{"formula": "CsCeZnTe3", "sg": "Cmcm, No. 63", "xc": "r2SCAN+rVV10", "density [g/cm³]": 5.31, "energy above competing phases [meV/atom]": -11, "cohesive energy [eV/atom]": 3.70}
{"formula": "AlO(HNO3)13(XeF2)16(NO3)2(OH)·H2O", "sg": "Cm, No. 8", "xc": "r2SCAN+D4", "volume [Å³ per atom]": 14.8}
{"formula": "olivine LiScGeO4", "xc": "r2SCAN+rVV10", "volume [Å³ per atom]": 11.2}
{"formula": "(0001) manganese orthotellurate surface", "sg": "R-3, No. 148", "xc": "r2SCAN+U", "remark": "may be polar", "surface energy [J/m²]": 0.99}
{"formula": "Nd8YCr7O24", "sg": "P-1", "xc": "HSE06", "remark": "4f levels left out", "computed band gap [eV]": 4.20}
{"formula": "(121) Cu4Ga surface", "sg": "I4/m, No. 87", "xc": "r²SCAN", "surface energy [J/m²]": 1.33}
{"formula": "Ag6MgF12", "sg": "R-3, No. 148", "xc": "r2SCAN+rVV10", "net magnetic moment [μB per atom]": 0.21}
{"formula": "Pd2ZrIn", "sg": "Fm-3m, No. 225", "xc": "r²SCAN", "energy above competing phases [meV/atom]": -28, "states at Fermi level [per eV per atom]": 0.65}
{"formula": "Sc4V23NiGe24", "sg": "C2, No. 5", "xc": "r²SCAN", "net magnetic moment [μB per atom]": 0.00}
{"formula": "(310) Fe8Ni surface", "sg": "I4/mmm, No. 139", "xc": "r²SCAN", "work function [eV]": 4.03}
{"formula": "NbWSi", "sg": "Pnma", "case": "(210) surface", "xc": "r²SCAN", "work function [eV]": 4.65}
{"formula": "Mn2VGe", "sg": "Fm-3m, No. 225", "xc": "r²SCAN", "bulk modulus [GPa]": 109}
{"formula": "Sr5Ge3", "sg": "I4/mcm", "case": "(213) surface", "xc": "r2SCAN+rVV10", "surface energy [J/m²]": 0.76}
{"formula": "(001) AgCdAlTe3 surface", "sg": "I-42d, No. 122", "xc": "r2SCAN+rVV10", "surface energy [J/m²]": 0.44}
{"formula": "C16 Zr2Ni", "xc": "r2SCAN+rVV10", "volume [Å³ per atom]": 18.1, "experiment": "volume 18.47 Å³/atom (diffraction)"}
{"formula": "YVO4", "sg": "I41/amd", "case": "(100) surface", "xc": "r²SCAN", "ionization potential [eV]": 7.57}
{"formula": "(110) PdZn4 surface", "sg": "I4/m, No. 87", "xc": "r²SCAN", "surface energy [J/m²]": 1.29}
{"formula": "Na2GeSe3", "sg": "P2_1/c, No. 14", "xc": "DD-r2SCANH with spin-orbit coupling", "excess of the least direct gap over the band gap by DD-r2SCANH [eV]": 0.00}
{"formula": "(20-1) Bi2AsS2 surface", "sg": "C2/m, No. 12", "case": "against: CdTe", "xc": "r2SCAN+rVV10", "semilocal ionisation energy [eV]": 4.19, "semilocal electron affinity [eV]": 3.79}
{"formula": "CaTa4O11", "sg": "P6322", "case": "interstitial H", "xc": "r2SCAN, against HSE06's band edges", "defect's donor level, below the conduction-band bottom [eV]": 0.77, "defect's acceptor level, above the valence-band top [eV]": 4.33, "defect's deepest level, from the nearer band edge [eV]": 0.77, "formation energy of interstitial H⁺ at the valence-band top, from H2 gas [eV]": -2.42}
{"formula": "TaMo3", "sg": "Fm-3m, No. 225", "xc": "r²SCAN", "surface energy of the lowest termination of the easiest face [J/m²]": 3.02, "work function of the lowest termination of the easiest face [eV]": 4.53}
{"formula": "lanthanum antimonide", "sg": "P4/mmm, No. 123", "xc": "r2SCAN+rVV10", "density [g/cm³]": 7.22, "energy above competing phases [meV/atom]": 285, "cohesive energy [eV/atom]": 4.75, "states at Fermi level [per eV per atom]": 0.34, "experiment": "LaSb (Fm-3m): cohesive energy 913 kJ/mol (heats of formation)"}
{"formula": "samarium niobate", "sg": "C2/c, No. 15", "case": "V_O (q = 0), O-rich", "xc": "r²SCAN", "formation energy [eV]": 6.14}
{"formula": "Ag2Al2Te3S", "sg": "C2", "xc": "HSE06", "computed least direct gap [eV]": 2.13, "computed band gap with spin-orbit coupling [eV]": 2.00}
{"formula": "TaFeB", "sg": "P-62m, No. 189", "case": "double counting: fixed, kelvin: 600", "xc": "r2SCAN+DMFT at 600 K with a fixed double counting, paramagnetic", "paramagnet's gap by DMFT [eV]": 0.0}
{"formula": "ScTaN2", "sg": "P63/mmc", "case": "(10-10) surface", "xc": "r2SCAN+rVV10", "work function [eV]": 3.44}
{"formula": "Ba3SbBO3", "sg": "P6_3/mmc, No. 194", "xc": "r²SCAN", "bulk modulus [GPa]": 48}
{"formula": "o-diphosphorus pentoxide", "xc": "r²SCAN", "mean energy of the longitudinal polar phonons [meV]": 96}
{"formula": "TmPaO4", "sg": "P4/mmm, No. 123", "xc": "HSE06", "remark": "4f levels left out", "computed least direct gap [eV]": 4.39}
{"formula": "yttrium indium oxide", "sg": "Ibca, No. 73", "xc": "HSE06", "formation energy [eV per atom]": -2.64}
{"formula": "Au3In20NbSe32", "sg": "Cm", "xc": "r2SCAN+rVV10", "formation energy [eV per atom]": -0.57}
{"formula": "Sr7NiRh8Te8O48", "sg": "P1, No. 1", "xc": "HSE06", "remark": "the magnetic order is undecided", "net magnetic moment [μB per atom]": 0.14}